First-principles data

Crystal  Symmetry  Case  Functional  Remark  Result  experimental value
MgRhCuSn  No. 216  -  DFT (r2SCAN)  -  density of states within about 0.2 eV of the Fermi energy 0.384 states/eV per atom; mean Fermi velocity ⟨v_F⟩ 8.438 10⁵ m/s; unscreened plasma energy averaged over polarisation directions 6.844 eV; ρ_0λ averaged over transport directions 9.087 10⁻¹⁶ Ω m²  -
SnGe4Si  No. 44  -  MS2  doubtful: the gap is so narrow that the bands may be inverted  conduction-band effective mass 0.13 mₑ  -
Zn2SeTe  No. 156  -  DFT-LDA  doubtful: it includes the strain energy of another functional's geometry  formation energy -0.5 eV per atom  -
Cs2AgCl7  No. 139  -  hybrid DFT (HSE06)  -  calculated E_gap 1.7 eV  -
TiRhPdCu  No. 47  -  hybrid DFT (HSE06)  doubtful: it includes the strain energy of another functional's geometry  formation energy -0.7 eV per atom  -
CaNiCuSi  P-6m2  -  DFT (PBEsol)  -  formation energy -0.5 eV per atom  -
Mg3YCu4  No. 123  -  DFT (r2SCAN)  -  formation energy -0.1 eV per atom  -
Li3YSc2S3Te3  No. 157  -1.6% biaxial strain in the (10-10) plane  DFT (r2SCAN)  -  lowest zone-centre optic mode frequency (negative when imaginary) 66.61 cm⁻¹  -
AlPS2TeSe  No. 1  2 + 2 superlattice  DFT (PBEsol)  -  atomic volume 26 Å^3/atom  -
Rb2AgZrOF5  No. 107  -  AM05  -  hole conductivity effective mass (directional harmonic mean) 1.657 mₑ  -
YBiOS2  No. 46  -  DFT (PBEsol)  -  low-frequency dielectric constant 59  -
Mg3CdHg2S6  No. 12  -  AM05  -  atomic volume 24 Å^3/atom  -
Sr2HfZrP4  No. 10  -  DFT (r2SCAN)  -  formation energy -1.4 eV per atom  -
SnO2  No. 12  -  DFT (PBEsol)  without LO-TO splitting  highest Γ-point phonon frequency 724 cm⁻¹  SnO2 (rutile, P42/mnm): highest zone-centre phonon = 782 cm⁻¹ (single crystal, B2g, Raman active)
Ba2BiSbO6  R-3  +1% biaxial strain in the (0001) plane  DFT (r2SCAN)  -  unit-cell edge length a 6.141 angstrom; unit-cell edge length c 14.60 angstrom; theoretical density 7.330 g/cm^3; mean nearest-neighbour (NN) spacing 2.195 angstrom; strain perpendicular to the (0001) plane -0.913 %  unstrained Ba2BiSbO6 (R-3): a = 6.057, c = 14.781 Å (diffraction)
AlScGe2O7  C2  -  DFT (PBEsol)  without LO-TO splitting  highest Γ-point phonon frequency 918 cm⁻¹  -
YScAlN3  No. 156  +1.6% uniaxial strain along [1-100]  DFT (PBEsol)  -  lowest zone-centre optic mode frequency (negative when imaginary) 142.0 cm⁻¹; isotropic average of the lattice thermal conductivity tensor at 300 K 7.026 W m⁻¹ K⁻¹; phonon thermal conductivity κ_ph in the plane normal to c at 300 K 7.223 W m⁻¹ K⁻¹; c-axis lattice thermal conductivity at 300 K 6.633 W m⁻¹ K⁻¹; direction-averaged lattice contribution to the thermal conductivity at 300 K with every element isotopically pure 7.027 W m⁻¹ K⁻¹  -
BaPtAuGe2  I-4m2  -  hybrid DFT (HSE06)  -  calculated E_gap 0.0 eV  -
CaMgSe2  P4/mmm  -  DFT (PBEsol)  -  highest Γ-point phonon frequency of the simulation cell 240.9 cm⁻¹; enthalpy of mixing ΔH_mix from the Fm-3m end members MgSe and CaSe 57.48 meV per atom  -
AuAgBr6  No. 149  -  r²SCAN-L  -  atomic volume 28 Å^3/atom  -
YSbO2S  No. 156  -  DFT (PBEsol)  -  hole conductivity effective mass (directional harmonic mean) 0.549 mₑ; G_Hill 53.67 GPa; Young's modulus (Voigt–Reuss–Hill average) 139.0 GPa; C11 169.3 GPa; C12 83.40 GPa  -
TiGe2  No. 139  on the lattice of MoGe2  DFT (r2SCAN)  -  mean nearest-neighbour (NN) spacing 2.687 angstrom; average Ti-site bond length (10 nearest neighbors) 2.713 angstrom  -
NbRhGe  No. 216  +1% uniaxial strain along [110]  revM11  -  calculated E_gap 5.8 eV  -
In2Al2AsSb3  No. 115  -  DFT (PBEsol)  -  formation energy -0.1 eV per atom  -
LiScNiSi  No. 216  +1.2% biaxial strain in the (001) plane  BLYP  -  atomic volume 14 Å^3/atom  -
CaZnSi  I41md  -  rVV10  -  formation energy -0.4 eV per atom  -
GeSi3  No. 115  at 2 GPa  Tersoff (force field)  -  atomic volume 20 Å^3/atom  -
Sn5SiP6  Cm  -  hybrid DFT (HSE06)  -  calculated E_gap 0.5 eV  -
AgScGeO4  I-4  on the lattice of AgAlGeO4  DFT (r2SCAN)  -  low-frequency dielectric constant 8  -
BeZnCd2S2Se2  No. 6  -  RS-DDH  -  calculated E_gap 2.8 eV  -
Mg2ZnAs2  No. 156  -1.5% biaxial strain in the (0001) plane  HSE12s  -  calculated E_gap 1.2 eV  -
GaAl2P3  No. 119  -  DFT (PBEsol)  -  atomic volume 20 Å^3/atom  -